Calculated properties

Within PET-MAD-S 1.6 (machine-learned potential), Pt4SiGe3 (Pm) is found to have a formation energy of -0.5 eV per atom.

Within PBEsol, Pb3CGe2 (P3m1) is found to have a bulk modulus of 49 GPa.

Within PBE+U, CaCo2C2O7 (R32) is found to have a net magnetic moment of 0.0 μB per atom.

IrPt₃Si₄ (Pm, #6) was studied in PBE, where its volume equals 15 Å³ per atom.

CaIrO₂S (P4/mmm, #123) was studied in MACE-MPA-0 (machine-learned potential), where its volume equals 15 Å³ per atom.

Within PET-OMAD-S (machine-learned potential), ordered GaSb₀.₇₅P₀.₂₅ (P4̄3m, #215) (using the In₄Sb₃P cell parameters) (remark: without LO-TO splitting) is found to have a highest zone-center phonon frequency of 223 cm⁻¹.

B1 cesium iodide was studied in GW (G₀W₀@PBE), where its theoretical smallest direct gap equals 5.867 eV. In the lab, CsI (Pm-3m) shows a band gap of 6.2 eV.

Within PET-MAD-S 1.6 (machine-learned potential), Hg₂PCl (P3m1, #156) (using the Cd₂PCl cell parameters) (remark: without LO-TO splitting) is found to have a highest zone-center phonon frequency of 312 cm⁻¹.

InCuGa₂O₄ (P6̄m2, #187) was studied in PBE, where its lowest optical phonon at the zone centre (negative if imaginary) equals 45.47 cm⁻¹.

Ni₅Ge₂Al₃ (P4/mmm, #123) was studied in PBE, where its formation energy equals -0.4 eV per atom.

In₄N₂PAs (Pm, #6) was studied in PBE, where its density of states within about 0.2 eV of the Fermi level equals 0.150 states/eV per atom.

TiNbCN (R3m, #160) (+1.12% shear, axes [11̄00] and [0001]) was studied in LDA, where its theoretical band gap equals 0.0 eV.

Within PBE, GeSi₂N₄ (Imma, #74) (+0.8% equibiaxial strain in (001)) is found to have an energy relative to the unstrained cell of 1.778 meV/atom and a mean in-plane stress, positive in tension of 3.880 GPa.

W₂TaN₃ (Immm, #71) was studied in PBE, where its theoretical band gap equals 0.0 eV.

silver (Ag) (Fm3̄m, #225) was studied in LDA, where its density of states within about 0.2 eV of the Fermi level equals 0.264 states/eV per atom and its mean Fermi velocity equals 14.19 10⁵ m/s.

sodium thiophosphate (Na₃PS₄) (I4̄3m, #217) was studied in r2SCAN+D3(BJ), where its theoretical smallest direct gap equals 2.597 eV. When Na3PS4 (P-421c) is measured, the band gap is 4.05 eV (powder, UV-vis diffuse reflectance).

Au₃Cd (Pm3̄m, #221) (under 12 GPa pressure) was studied in AM05 (remark: doubtful), where its mean Fermi velocity equals 11.00 10⁵ m/s.

Within PBE, CaZrRh₂In₁₀ (Pmmm, #47) is found to have a density of states within about 0.4 eV of the Fermi level of 0.418 states/eV per atom.

Within rSCAN, a free-standing 2D crystal of CdH₂O₂ is found to have an ionization potential of 4.7 eV.

Within HSE06, ZrSn₂N₄ (Pm, #6) is found to have a theoretical smallest direct gap of 1.882 eV.

ordered Zn₀.₅Cd₀.₅Te (P4̄m2, #115) was studied in SevenNet-l3i5 (machine-learned potential), where its volume equals 33 Å³ per atom.

Within r2SCAN, Ga₂Al₂As₃Sb (Pm, #6) is found to have a mean distance from the As site to its 4 nearest neighbours of 2.475 Å.

Pt3NiSi4 (Cmc21) (-3% biaxial strain in the (001) plane) was studied in PBEsol, where its theoretical band gap equals 0.0 eV.

Within r2SCAN+SOC, TaWMoAs₃ (P6̄m2, #187) is found to have a density of states within about 0.4 eV of the Fermi level of 0.448 states/eV per atom.